Computed values

Formula & Space group & System & Method & Remark & Result & experiment \\
\hline
YSeF(100) surface & P4/nmm, #129 & 11.5 Å film & DFT-r2SCAN & - & electron affinity 3.55 eV & - \\
Hf4Mn2Fe3Co3 & P-1 & - & DFT-r2SCAN & - & near-Fermi-level density of states (DOS, window half-width ≈ 0.4 eV) 0.541 states/eV per atom; spin polarization near the Fermi level -13.48 %; maximum local spin moment 2.960 μB & - \\
HgZn₃SeTe₃ & Amm2, #38 & neutral vacant Zn site (next to 1 Se and 3 Te), 32-atom cell, from the pure elements & PET-MAD-S 1.6 (machine-learned potential) & - & formation enthalpy 1.87 eV & - \\
ThPt2 & I4/mmm & (100) surface, 8.3 Å film & DFT-r2SCAN & - & work function Φ 3.88 eV & - \\
Ni₂Mo₃O₈ & P6₃mc, #186 & H-for-O substitution (next to 2 Mo and 2 Ni), 1 in 16 & HSE03 & doubtful: the cells may differ in a second way, such as a distortion that only some of them made, so their differences needn't come from the stated change & computed widest DOS gap near the Fermi level EF 0.450 eV; computed gap between the highest occupied and lowest unoccupied levels 0.450 eV; maximum local spin moment 1.718 μB & undoped Ni2Mo3O8 (polar hexagonal A2Mo3O8 (kamiokite type), P63mc): band gap 1.7 eV (single crystal, optical transmittance) \\
BiSAt & P21/m & - & r2SCAN+D3(BJ) & - & lattice parameter along the a axis 7.087 Å; b lattice parameter 4.202 Å; c 7.381 Å & - \\
SrGeN₂ & P2₁/c, #14 & - & DFT-HSE06 & - & lattice parameter along the a axis 5.977 Å; b lattice parameter 7.758 Å; c 5.619 Å & - \\
Co₂Ag₂Cu & - & (001)-oriented film, about 11 Å thick (on the ordered crystal's own axes), with Ni for the outermost Ag & DFT-PBEsol & - & work function Φ 4.79 eV & - \\
Ti₃Pt₂PdZn₂Al(010) surface & Amm2, #38 & 12.8 Å film & DFT-r2SCAN & - & E_surf 2.26 J/m2 & - \\
Sc₂Rh₄ZnSn & R3̄m, #166 & In-for-Zn substitution, 1 in 4 & DFT-r2SCAN & - & ΔE_sub -0.03 eV & - \\
scheelite SrWO4 & I41/a & - & HISS & - & computed E_gap 6.97 eV & - \\
Rb₂NbCl₆ & Fm3̄m, #225 & O-for-Cl substitution, 1 in 24 & r2SCAN+D3(BJ)-ATM & - & ΔE_sub -1.71 eV & - \\
LiVSe2 & R3m & - & DFT-HSE06 & - & computed widest DOS gap near the Fermi level EF 0.745 eV; computed gap between the highest occupied and lowest unoccupied levels 0.745 eV & - \\
Rh3Bi2S2 & I213 & - & r2SCAN+SOC & - & near-Fermi-level density of states (DOS, window half-width ≈ 0.4 eV) 0.545 states/eV per atom & - \\
orthorhombic SrSnO₃ & Pnma, #62 & K-for-Sr substitution, 1 in 8 & vdW-DF3-opt1 & doubtful: it includes the strain energy of another functional's geometry & ΔE_sub 4.86 eV & - \\
UReB₄(010) surface & Cmmm, #65 & 9.3 Å film & DFT-r2SCAN & - & near-Fermi-level density of states (DOS, window half-width ≈ 0.2 eV) 0.627 states/eV per atom & - \\
NaAcTe₂ & - & (112̄0)-oriented film, about 9 Å thick ({110} on the underlying cubic axes), with Sb for the outermost Ac & DFT-r2SCAN & - & computed min. direct gap 1.454 eV & - \\
La6SnBi & P4/mmm & - & HISS & - & near-Fermi-level density of states (DOS, window half-width ≈ 0.4 eV) 1.019 states/eV per atom & - \\
Mn₂PdAu₃ & Cmmm, #65 & - & N12 & - & near-Fermi-level density of states (DOS, window half-width ≈ 0.4 eV) 0.612 states/eV per atom; maximum local spin moment 3.834 μB & - \\
Ti₆CuZn & P4/mmm, #123 & neutral vacant Ti site (next to 8 Ti and 4 Zn), 32-atom cell & DFT-PBEsol & - & near-Fermi-level density of states (DOS, window half-width ≈ 0.4 eV) 1.397 states/eV per atom & - \\
CaCu2O3 & Pmmn & Sb substituting for Cu, 1 in 16 & DFT-r2SCAN & - & near-Fermi-level density of states (DOS, window half-width ≈ 0.4 eV) 0.293 states/eV per atom & - \\
CoNi3CuAl5 & P4mm & neutral Ni vacancy (site 2 of 3), 40-atom cell, from the pure elements & r2SCAN+rVV10 & doubtful: it includes the strain energy of another functional's geometry & formation enthalpy 1.21 eV & - \\
A15 Nb₃Au & - & Mo-for-Au substitution, 1 in 8 & DFT-PBEsol & - & ΔE_sub 0.05 eV & - \\
SrMo₂Si₂C & P4/mmm, #123 & P-for-C substitution, 1 in 4 & DFT-PBEsol & - & near-Fermi-level density of states (DOS, window half-width ≈ 0.4 eV) 0.513 states/eV per atom & - \\